Simulation summary

Calculations on tetragonal As₄Ge₂HgMg in I4̄, No. 82 with r²SCANh yield a mean atomic volume of 25 Å³ per atom.
With BEEF-vdW, we obtain for orthorhombic Au₂KPSe₄ in I222, No. 23 (at 6 GPa) a mean atomic volume of 24 Å³ per atom.
Calculations on Cd4Hg2S3Te3 in Cm with vdW-DF3-opt1 yield a mean atomic volume of 30 Å³ per atom.
Calculations on cubic Ba₂O₆ScTi in Fm3̄m, No. 225 with TM yield a mean atomic volume of 14 Å³ per atom.
With DFT-PBEsol, we obtain for tetragonal Ni₄Pt in I4/m, No. 87 (-3% [110] uniaxial strain) a mean atomic volume of 11 Å³ per atom.
With DFT-PBEsol, we obtain for tetragonal CuScTe₂ in P4̄2₁m, No. 113 a mean atomic volume of 24 Å³ per atom.
Calculations on Ta5VC6 in P-3m1 with DFT-PBEsol yield a mean atomic volume of 11 Å³ per atom.
With vdW-DF3-opt2, we obtain for orthorhombic AuB₄Ba₂RhRu₂ in C222, No. 21 a mean atomic volume of 18 Å³ per atom.
Calculations on orthorhombic CrHf₂In in Cmmm, No. 65 with r²SCAN+rVV10 yield a mean atomic volume of 19 Å³ per atom.
With PET-OMat-S (machine-learned potential), we obtain for Cu2AgZn in P4/mmm a mean atomic volume of 14 Å³ per atom.
With PET-OMat-S (machine-learned potential), we obtain for tetragonal Ag₃Al₅ in P4mm, No. 99 a mean atomic volume of 17 Å³ per atom.
Calculations on Y2ZnAlC in P4/mmm with DFT-r2SCAN yield a mean atomic volume of 19 Å³ per atom.
Measurements on KNbO3 (Amm2) find a volume of 12.94 Å³/atom (diffraction). Calculations on KNbO3 in Amm2 with r²SCAN+D3(BJ) yield a mean atomic volume of 13 Å³ per atom.
Calculations on PdGeS4 in P-1 with rVV10 yield a mean atomic volume of 20 Å³ per atom.
With SG4, we obtain for Lu4S4TeSe in C2/m a mean atomic volume of 26 Å³ per atom.
With DFT-PBEsol, we obtain for BaPt3 in R-3m (-3% uniaxial strain along [11-20]) a mean atomic volume of 24 Å³ per atom.
Calculations on tetragonal AgAl₄Pt₂Rh in P4mm, No. 99 with SOGGA11 yield a mean atomic volume of 15 Å³ per atom.
Calculations on rhombohedral Hg₆S₃Se₂Te in R3m, No. 160 with DFT-r2SCAN yield a mean atomic volume of 29 Å³ per atom.
Calculations on monoclinic Ag₃In₂ScTe₆ in C2, No. 5 with DFT-HSE06 yield a mean atomic volume of 34 Å³ per atom.
With DFT (LDA), we obtain for Si2SnGe in Cc a mean atomic volume of 23 Å³ per atom.
With DFT-PBEsol, we obtain for BaZnInGa2 in Imm2 a mean atomic volume of 23 Å³ per atom.
With HSE06+D3(BJ), we obtain for monoclinic Ga₂In₂S₃Se in Cm, No. 8 (under biaxial strain of +1% in the (100) plane) a mean atomic volume of 24 Å³ per atom.
Calculations on tetragonal Ga₄N₂PSb in P4̄m2, No. 115 with HSE12 yield a mean atomic volume of 17 Å³ per atom.
With r²SCAN+D3(BJ)-ATM, we obtain for hexagonal AlPt₂Sc in P6₃/mmc, No. 194 a mean atomic volume of 17 Å³ per atom.